First-principles data

Ga substituting for Ge (site 3 of 3) in Ge3Si (space group Pmma) (1 in 24) was studied in DFT (LDA), where its calculated electronic gap between occupied and empty levels equals 0.000 eV. Y₃Rh₂Sn (space group P4/mmm) was studied in DFT-r2SCAN, where its volume per atom equals 22.2 Å3/atom. The neutral Sn_{Co} defect in CoZnSnO₄ (space group Imma) (periodic cell with 28 atoms) was studied in DFT-PBEsol (remark: doubtful: the moment doesn't fit the electron count, so bands are partly filled on this k-mesh), where its density of states N(E) averaged over approximately E_F ± 0.4 eV equals 0.354 states/eV per atom, its spin polarization near the Fermi level equals -84.51 %, its net spin magnetization integrated over the cell equals 7.711 μ_B and its largest local magnetic moment (spin contribution) equals 2.341 μ_B. Within PBEsol+DMFT, Co₃Ga (space group Pm3̄m) is found to have a calculated bandgap of 0.00 eV. Ba3Sr2In4 (space group P-3m1) was studied in DFT-r2SCAN, where its a-axis lattice constant equals 5.953 Å, its lattice constant c equals 11.15 Å, its theoretical density equals 5.077 g cm⁻³, its average nearest-neighbour interatomic distance equals 3.430 Å and its shortest interatomic distance d_min equals 3.261 Å. Within DFT-r2SCAN, Ba₄ZnO(100) (space group Cmcm) (10.2 Å slab) is found to have a surface energy γ of 0.29 J/m². A neutral Mn vacancy (next to 4 Nb and 4 Ta) in TaNb2Mn3 (space group P4/mmm) (24-atom cell) was studied in DFT-r2SCAN, where its average outward displacement of the defect's nearest neighbors equals -0.035 Å and its maximum atomic displacement in the host lattice equals 0.037 Å. Within r2SCAN+D3(BJ), the (010) face of Cu₂O₃ (dicopper trioxide) (space group Fdd2) (5.9 Å slab) is found to have an ionisation energy of 6.95 eV. Within WC, the Ag_{Pt} defect (next to 4 Al and 8 Pt) in ScPt₆Al (space group P4/mmm) (sublattice concentration 1/24) (remark: doubtful: it includes the strain energy of another functional's geometry) is found to have a ΔE_sub of 0.69 eV. Within r2SCAN+D3(BJ)-ATM, the In_{Sr} defect (site 2 of 2) in pseudowollastonite-type strontium metasilicate (sublattice concentration 1/6) is found to have a net spin magnetization integrated over the cell of 1 μ_B and a largest local magnetic moment (spin contribution) of 0.229 μ_B. Sr2RuNiSi2 (space group P-4m2) was studied in HSE12s, where its calculated bandgap equals 0.00 eV. Within DFT-HSE06, the neutral V_{Pt} defect (site 1 of 3) in La₂Pt₄AlGe₃ (space group P4̄m2) (relative to the pure elements, supercell of 30 atoms) (remark: doubtful: it includes the strain energy of another functional's geometry) is found to have a formation energy of 1.63 eV. Within evGW0@r2SCAN, the In_{Al} defect (site 2 of 4) in kyanite (Al₂SiO₅) (sublattice concentration 1/8) is found to have a calculated maximum bandgap in the neighbourhood of the Fermi energy of 8.129 eV and a calculated electronic gap between occupied and empty levels of 8.129 eV. In the lab, undoped Al2SiO5 (kyanite, P-1) shows a band gap of 9.4 eV (300 K, normal-incidence specular reflectance). LiMnF₄(010) (space group P2₁/c) (4.6 Å slab) was studied in r2SCAN+rVV10, where its electron affinity equals 5.20 eV. The (110) surface of CsK2Sb (space group Fm-3m) (6.0 Å film) was studied in LAK, where its ionisation energy equals 2.21 eV. In the lab, CsK2Sb (Fm-3m) shows an ionisation energy of 1.93 eV (film, photoemission spectral response). Within optB88-vdW, a neutral Ta-on-In antisite in Ta2NbIn2S6 (space group C2) (33-atom cell, from the pure elements) (remark: doubtful: it includes the strain energy of another functional's geometry) is found to have a formation energy of 3.04 eV. The Al_{Cu} defect in hcp copper (space group P6₃/mmc) (doped at 1 in 36, biaxially strained by +1.5% in the (0001) plane) was studied in rSCAN (remark: doubtful), where its density of states N(E) averaged over approximately E_F ± 0.4 eV equals 0.320 states/eV per atom. Within DFT-PBEsol, the (111) surface of IrRh3 (space group Pm-3m) (6.6 Å film) is found to have a workfunction of 5.27 eV. Within r2SCAN+D3(BJ)-ATM, a sheet of InGaS2Se (space group Cmc21) (2 layers) is found to have a cleavage energy E_cl of 0.25 J/m². The Gd_{Nb} defect in A15 Nb₃Pt (sublattice concentration 1/24) was studied in DFT-HSE06, where its ΔE_sub equals 1.10 eV. Within DFT (LDA), Mg₅Cu(101̄0) (space group P6̄2m) (9.2 Å slab) is found to have a workfunction of 3.56 eV. Within HSE12s, CsTlF₂(010) (space group C2/m) (8.3 Å slab) is found to have a calculated E_g (direct) of 4.950 eV. Mg₂ScZn (space group I4/mmm) was studied in DFT-HSE06 (remark: doubtful: it includes the strain energy of another functional's geometry), where its ΔE_f equals -0.18 eV per atom. Within BEEF-vdW, Sr₂MgNiIn₆(101̄0) (space group P3̄m1) (12.0 Å slab) (remark: doubtful) is found to have a density of states N(E) averaged over approximately E_F ± 0.2 eV of 0.596 states/eV per atom. Within DFT-r2SCAN, the Ti_{Sb} defect in SbFeO₂F₂ (space group C2/c) (sublattice concentration 1/6) is found to have an a-axis lattice constant of 11.93 Å, a unit-cell edge length b of 5.023 Å, a lattice constant c of 5.477 Å, a ⟨d⟩ from the doped site to its 4 NNs of 1.864 Å and an atomic volume change ΔΩ/Ω_0 of 0.451 %. Within PET-OMat-S (machine-learned potential), InAu2SbBi2 (space group R3m) is found to have a volume per atom of 27.8 Å3/atom. Within DFT (LDA), Zr₄Zn₂S (space group C2/m) (remark: doubtful: it includes the strain energy of another functional's geometry) is found to have a ΔE_f of -0.70 eV per atom. Within DFT-PBEsol, the neutral Fe_{Ti} defect (site 3 of 3) in Ti₅FeN₆ (space group C2/m) (periodic cell with 36 atoms) (remark: not the ground state) is found to have a density of states N(E) averaged over approximately E_F ± 0.4 eV of 0.479 states/eV per atom, a spin polarization near the Fermi level of -4.83 %, a net spin magnetization integrated over the cell of 13.44 μ_B and a largest local magnetic moment (spin contribution) of 3.039 μ_B. The (001) surface of CoPd2Ni5 (space group Immm) (15.0 Å film) was studied in DFT-PBEsol, where its magnetic moment per atom equals 0.70 μB per atom. The Al_{Zn} defect (site 4 of 4) in Hg₂Zn₄STe₅ (space group P1) (sublattice concentration 1/12) was studied in r2SCAN+D3(BJ)-ATM (remark: doubtful: it includes the strain energy of another functional's geometry), where its ΔE_sub equals 0.59 eV. Within DFT-PBEsol, the (010) surface of SrHOI (space group Pnma) (10.5 Å film) is found to have an electron affinity of 1.75 eV. Ga₂Al₂P₃As (space group P3m1) was studied in DFT-HSE06, where its volume per atom equals 21.1 Å3/atom.